Calculated properties

HfSTe (P-6m2) by PBE+D3(BJ) → V/N 25 Å^3/atom
KScAg4O4 (I-4m2), at 10 GPa by r2SCAN → V/N 14 Å^3/atom
Al1 I1 Mg1 Se2 (P2/m, #10) by PET-MAD-S 1.6 (machine-learned potential) → V/N 28 Å^3/atom
ilmenite-type manganese metastannate (R-3, #148), -1.5% equibiaxial strain in (0001) by PBEsol → V/N 12 Å^3/atom; vs measured: unstrained MnSnO3 (R-3): volume 12.02 Å³/atom (diffraction)
Co1 Na4 Sn2 (C2/m, #12) by PBE → V/N 26 Å^3/atom
brookite titanium dioxide by rigid-ion Morse (force field) → V/N 11 Å^3/atom; vs measured: volume 10.72 Å³/atom (diffraction)
Cd3 S2 Se1 (P3m1, #156), -2% equibiaxial strain in (0001) by PBE → V/N 27 Å^3/atom
epsilon-titanium hydride (I4/mmm, #139), +1% equibiaxial strain in (110) by r2SCAN → V/N 7 Å^3/atom; vs measured: unstrained TiH2 (I4/mmm): volume 7.25 Å³/atom (diffraction)
spinel magnesium orthogermanate by rigid-ion Morse (force field) → V/N 10 Å^3/atom; vs measured: volume 10.01 Å³/atom (diffraction)
lanthanum yttrium sulfide (LaYS3) (P3m1, #156) by LDA → V/N 24 Å^3/atom
hexagonal Mg2Ni (P6222, #180) by PBEsol → V/N 17 Å^3/atom; vs measured: volume 17.25 Å³/atom (diffraction)
HfZr3O8 (I-42m), at 12 GPa by PBEsol → V/N 10 Å^3/atom
Ta1 Ti1 (Cmmm, #65) by SevenNet-l3i5 (machine-learned potential) → V/N 18 Å^3/atom
Cr2 Sb1 Te1 (P-6m2, #187), -1.2% equibiaxial strain in (0001) by r2SCAN → V/N 22 Å^3/atom
PbSnS2 (R-3m) by PBEsol → V/N 25 Å^3/atom
B1 In1 Sb2 (R3m, #160) by PBE → V/N 27 Å^3/atom
aluminum arsenate (AlAsO4) (I-4, #82), -3% [001] uniaxial strain by PBEsol → V/N 16 Å^3/atom; vs measured: unstrained AlAsO4 (P3121): volume 13.63 Å³/atom (293 K, diffraction)
B1 C1 Er2 Fe1 (Pnma, #62) by PBE → V/N 16 Å^3/atom
In2AlGaO6 (R3), at 9 GPa by MACE-MPA-0 (machine-learned potential) → V/N 10 Å^3/atom
orthorhombic perovskite SRO, -1.2% equibiaxial strain in (100) by PET-OMat-S (machine-learned potential) → V/N 12 Å^3/atom; vs measured: unstrained SrRuO3 (Pnma): volume 12.08 Å³/atom (diffraction)
cesium tetrachloroplatinate (Cs2PtCl4) (P4/mmm, #123) by PBEsol → V/N 36 Å^3/atom; vs measured: Cs2PtCl4 (Cmcm): volume 37.50 Å³/atom (diffraction)
O2 Pb1 Sn1 (P4/nmm, #129) by PET-OMAD-S+D3(BJ) (machine-learned potential) → V/N 17 Å^3/atom
Ba3 O9 Sn1 Ti2 (Cmm2, #35), +2.4% [010] uniaxial strain by SevenNet-l3i5 (machine-learned potential) → V/N 14 Å^3/atom
Ba1 Cr1 In1 O4 (P-6, #174) by PBE+U → V/N 13 Å^3/atom